TaMo4 [R-3m]
functional: GGA-PBEsol
atomic volume: 15.7 Å³/atom

BaSr2Mg [P4mm]
functional: GGA-PBEsol
theoretical band-gap energy: 0.00 eV

LiCu2SbS4 [I-42m]
functional: HSE
theoretical band-gap energy: 1.50 eV

SrCu2Sn [R-3m]
functional: SCAN
electronic density of states near the Fermi level (within about 0.2 eV): 0.278 states/eV per atom
Fermi-surface average of vF: 7.686 10⁵ m/s

NiPtF6 [R-3], +0.75% biaxial strain in the (10-10) plane
functional: SevenNet-0 (machine-learned potential)
atomic volume: 13.0 Å³/atom
lab value: unstrained NiPtF6 (R-3): volume = 12.00 Å³/atom (diffraction)

β-InSe, ε_[11-20] = -0.5%, uniaxial
functional: RS-DDH
theoretical band-gap energy: 1.31 eV
lab value: unstrained InSe (P63/mmc): band gap = 1.28 eV

GaSb, sheared by +2.25% between the [110] and [001] axes
functional: GGA-PBEsol
E_strain: 1.699 meV/atom
shear stress σs: 0.867 GPa

Sr3BAsO3 [No. 194]
functional: DFT-LDA
remark: doubtful: it includes the strain energy of another functional's geometry
formation energy from the elements: -2.61 eV atom⁻¹